Crystal	Space group	Case	experiment	Functional	Computed smallest direct gap [eV]
Pb₂Sn₂P₂IBr	-	ultrathin sheet	-	DFT (PBEsol)	0.767
W3MoS2Se6	P3m1	-1% uniaxial strain along [1-100]	-	HSE06@PBE	1.741
lanthanum lutetium oxide	No. 156	under +2.25% shear between [0001] and [11̄00]	unstrained LaLuO3 (perovskite, Pnma): optical gap = 5.6 eV	HSE06@PBE	6.063
ZrHfGe₂O₈	No. 82	(001) plane strained biaxially by +2%	-	TPSS	3.836
AlGa₂Sb₃	No. 156	-	-	GW (G0W0 from PBE)	0.825
CdZnSSe	P3m1	on the lattice of HgZnSSe	Cd0.5Zn0.5S0.5Se0.5 (wurtzite, P63mc): band gap = 2.45 eV (film, 300 K, optical transmission)	HSE06@PBE	2.154
TiCe₂O₆	No. 164	-	-	RPBE	1.157
wurtzite beryllium selenide	No. 186	-	BeSe (zincblende, F-43m): smallest direct gap = 5.5 eV (direct gap at zone centre)	PBE0	5.663
ZnMgLi₄SiGeO₈	No. 6	external pressure of 6 GPa	-	DFT (PBE)	4.244
SnGeSi2O8	Cmm2	-3% biaxial strain in the (001) plane	-	r2SCAN meta-GGA	3.653
AlGa₆N₇	No. 12	(100) plane strained biaxially by +0.5%	-	HSE06@PBE	2.033
Al₄P₃Bi	No. 38	-	-	B3LYP	1.204
rhombohedral barium titanium oxide	No. 160	[0001] axis strained by +1.6%, remaining dimensions unchanged	unstrained BaTiO3 (tetragonal, P4mm): smallest direct gap = 3.05 eV (single crystal, 298 K, from k^2 extrapolation, optical absorption edge)	r2SCANh	4.051
HfPtS2Se2	Pm	+4.5% shear strain between [010] and [100]	-	HSE06@PBE	1.345
silicon(IV) oxide	No. 180	(101̄0) plane strained biaxially by +1%	unstrained SiO2 (P42/mnm): optical gap = 8.75 eV (single crystal, 290 K, optical absorption threshold)	DFT (PBE)	5.702
Na2SnPbI6	P4/m	-	-	HSE06@PBE	1.493